Calculated properties

Formula & Symmetry & Functional & f-ion valence in the Hubbard-I approximation & Energy cost of promoting an electron from the occupied bands into the f states within Hubbard-I [eV] \\
\hline
Rb3SmSb2 & Ibam & the Hubbard-I limit (on PBEsol, with multiplets scaled to measurement) & 3 & 1.3 \\